Calculated properties

Within PBEsol, trigonal ordered Sc0.5Al0.5N in P3m1, trigonal (external pressure of 5 GPa) (remark: doubtful) is found to have an electron effective mass m* of 0.77 mₑ. trigonal Ba3O9Ru2Zr in P-3m1, trigonal was studied in r2SCAN, where its net magnetic moment μ equals 0.27 Bohr magnetons per atom. cubic chromium(III) nitride (CrN) in Fm-3m, cubic (lattice parameters set to NbN values) was studied in WC, where its electronic DOS in a window of about ±0.2 eV centered on the Fermi energy equals 0.830 states/eV per atom, its spin polarization near the Fermi level equals 78.51 % and its maximum site-projected spin moment equals 2.613 μ_B. When unstrained CrN (Fm-3m) is measured, the ordered moment is 2.4 μB (for Cr, in the orthorhombic phase below the Néel point, by neutron diffraction). Li2Au3H6 in C2/m was studied in optB88-vdW, where its formation energy per atom equals 0.02 eV atom⁻¹. hexagonal GaLuO3 in P63/mmc, hexagonal was studied in HSE06@PBE, where its theoretical energy band gap equals 4.12 eV. rock-salt calcium monotelluride was studied in r2SCAN+D3(BJ)-ATM, where its theoretical energy band gap equals 1.91 eV. As measured, it has an optical gap of 4.1 eV. Within MACE-MPA-0 (machine-learned potential), rhombohedral BiLiO2 in R-3m, rhombohedral is found to have a c11 of 142.7 GPa, a c12 of 79.05 GPa, a c13 of 27.62 GPa, a c33 of 91.73 GPa and a c44 of 16.27 GPa. cubic tetracobalt nitride (Co4N) in P-43m, cubic was studied in LDA, where its electronic DOS in a window of about ±0.2 eV centered on the Fermi energy equals 1.130 states/eV per atom, its spin polarization near the Fermi level equals -29.31 % and its maximum site-projected spin moment equals 1.035 μ_B. In experiments on Co4N (Pm-3m), the ordered moment is 1.48 μB (film, for Co, 300 K, XMCD). Within LDA, hexagonal scandium(III) nitride (ScN) in P63mc, hexagonal (lattice parameters set to InN values) is found to have a lowest q = 0 optical phonon frequency ν_opt (minus sign if imaginary) of 171.3 1/cm. Within PBEsol, high quartz (silicon(IV) oxide) ((10-10) in-plane biaxial strain of -3%) is found to have a lowest q = 0 optical phonon frequency ν_opt (minus sign if imaginary) of -119.2 1/cm. orthorhombic Si4Ti2VZr in Pmm2, orthorhombic was studied in PBEsol, where its electronic DOS in a window of about ±0.2 eV centered on the Fermi energy equals 0.569 states/eV per atom. NiAs-type CuSn in P63/mmc, hexagonal was studied in LAK, where its theoretical energy band gap equals 0.00 eV. cubic copper niobium selenide (Cu3NbSe4) in P-43m, cubic (lattice parameters set to Cu3NbS4 values) was studied in PBEsol, where its lowest q = 0 optical phonon frequency ν_opt (minus sign if imaginary) equals 72.34 1/cm, its mean clamped-ion dielectric constant equals 8.997, its long-wavelength index of refraction (isotropic average) equals 2.999 and its refractive index difference n_e − n_o equals 0.000. An isolated sheet of BiBrInP (under an in-plane biaxial strain of +4%) was studied in PBEsol, where its average distance from each atom to its closest neighbor equals 2.841 Å, its thickness between the outermost atoms equals 4.696 Å, its d_min(P–first shell) equals 2.769 Å and its longest P–neighbour distance in the first coordination sphere equals 2.930 Å. Within revPBE, cubic BaTiO3 in Pm-3m (+0.8% biaxial strain in the (001) plane) is found to have a theoretical min. direct gap of 1.841 eV. Measurements on unstrained BaTiO3 (Pm-3m) find a band gap of 3.41 eV (thermal gap from high-temperature equilibrium conductivity (above 600 C), conductivity minimum vs PO2). Within PET-OMat-S (machine-learned potential), trigonal NiPtRh2 in P3m1, trigonal is found to have a volume of 13.9 A^3/atom.